Calculated properties

Within HSE06, ZnN6 (space group C2) (-0.8% equibiaxial strain in (001)) is found to have a theoretical band gap of 4.94 eV.

Within HSE06, VAl2W3 (space group P4/mmm) is found to have a bulk modulus of 222 GPa.

ScInN2 (space group C2/m) was studied in EV93 (remark: doubtful), where its hole mass (harmonic mean over directions) equals 0.630 m_e.

Ru5Ni (space group P4/mmm) was studied in PBEsol, where its theoretical band gap equals 0.00 eV.

ZnTe (space group P6422) (+4.5% shear strain between [0001] and [1-100]) was studied in r2SCAN (remark: without LO-TO splitting), where its top optical phonon equals 200 cm⁻¹. In the lab, unstrained ZnTe (zinc blende, F-43m) shows a highest zone-centre phonon of 177 cm⁻¹ (single crystal, 300 K, off-resonance Raman).

PbGeTe4 (space group I422) was studied in PBEsol, where its volume equals 29.7 Å³ per atom.

Within r2SCAN, Cd2SSe (space group I41/amd) (at 2 GPa) is found to have a lowest optical phonon at the zone centre (negative if imaginary) of 50.87 cm⁻¹.

Ra2SrCaBr8 (space group C2/m) (+3% strain along the [010] axis, no transverse cell relaxation) was studied in HSE06, where its theoretical band gap equals 4.96 eV.

MnPd2Pb (space group Fm-3m) (+2.4% equibiaxial strain in (001)) was studied in LAK, where its theoretical band gap equals 0.00 eV.

Within PBEsol, HfSi4C5 (space group P3m1) is found to have an energy of formation of -0.14 eV per atom.

L12 Pt3In (space group Pm-3m) was studied in PET-OMAD-S (machine-learned potential), where its lowest optical phonon at the zone centre (negative if imaginary) equals 107.7 cm⁻¹.

Within PBEsol, LiTiRhSn (space group F-43m) is found to have a static permittivity of 32.8.

Mn6Mo2W (space group Fmmm) was studied in SevenNet-l3i5 (machine-learned potential), where its shear modulus (Hill average) equals 63.00 GPa, its Young's modulus (Hill average) equals 162.5 GPa, its highest zone-centre vibration of the computed cell equals 235.1 cm⁻¹, its Poisson's ratio (Hill average) equals 0.290, its longitudinal speed of sound in a polycrystal equals 4.581 km/s and its transverse speed of sound in a polycrystal equals 2.492 km/s.

Ta3Ag (space group Pm-3n) was studied in rev-vdW-DF2, where its volume equals 17.7 Å³ per atom.

Within PBEsol, Li4Mg3ZnAs4 (space group P-43m) is found to have a longitudinal speed of sound in a polycrystal of 5.473 km/s, a transverse speed of sound in a polycrystal of 3.349 km/s and an elastic Debye temperature of 413.9 K.

HfCl2I2 (space group P2/c) was studied in PET-OMat-S+D3(BJ) (machine-learned potential), where its energy of formation equals -1.68 eV per atom.

Within PBEsol+SOC, TiIn (space group P4/mmm) (constrained to the MnIn lattice) is found to have a theoretical band gap of 0.00 eV.

TiWAl (space group Fmm2) was studied in HISS, where its density of states within about 0.2 eV of the Fermi level equals 0.540 states/eV per atom.

Y6BiO12 (space group R-3) was studied in r2SCAN (remark: without LO-TO splitting), where its top optical phonon equals 629 cm⁻¹.

B19 VPt (uniaxial strain ε = +1.5% along [001]) was studied in PBEsol, where its volume equals 13.9 Å³ per atom. When unstrained VPt (P4/mmm) is measured, the volume is 14.08 Å³/atom (diffraction).

Within MACE-MPA-0 (machine-learned potential), Cd3Zn2S4Se (space group R3m) (uniaxial strain ε = -1.5% along [11-20]) is found to have a lowest optical phonon at the zone centre (negative if imaginary) of 23.69 cm⁻¹.

Within DD-r²SCANH, Mg2ZnO3 (space group Cc) (-1.2% biaxial strain in the (001) plane) is found to have a theoretical band gap of 5.91 eV.

Hf4GeSi (space group I422) was studied in r2SCAN, where its volume equals 18.9 Å³ per atom.

Rb2SnF2Cl4 (space group C2/m) was studied in AM05, where its mean electron mass equals 0.80 electron masses.

CsKAuBi (space group Ama2) was studied in r2SCAN (remark: without LO-TO splitting), where its top optical phonon equals 147 cm⁻¹.

Within vdW-DF2, CoNiCuIn (space group Pmmm) is found to have a volume of 14.8 Å³ per atom.

CsMgZn3As3 (space group Pmm2) (constrained to the CsCdZn3As3 lattice) was studied in r2SCAN (remark: without LO-TO splitting), where its top optical phonon equals 308 cm⁻¹.

Within r2SCAN, Mg3Pt6CoNi2 (space group C2/m) is found to have a volume of 14.2 Å³ per atom.

Within LDA, Ta4W2Mo3 (space group P-3m1) is found to have a volume of 16.0 Å³ per atom.

Within r2SCAN, BaSrPb2O6 (space group I-42m) (remark: doubtful: the gap is so narrow that the bands may be inverted) is found to have a mean electron mass of 0.26 electron masses.

Within rMS-RPBEl, Mn2VO4 (space group C2/m) (constrained to the Zn2VO4 lattice) is found to have a density of states within about 0.2 eV of the Fermi level of 0.173 states/eV per atom, a spin polarisation near the Fermi level of 100 % and a largest spin moment on one atom of 4.257 μB.

HfCu (space group P4/nmm) (on the lattice of HfPd) was studied in r2SCAN, where its theoretical band gap equals 0.00 eV.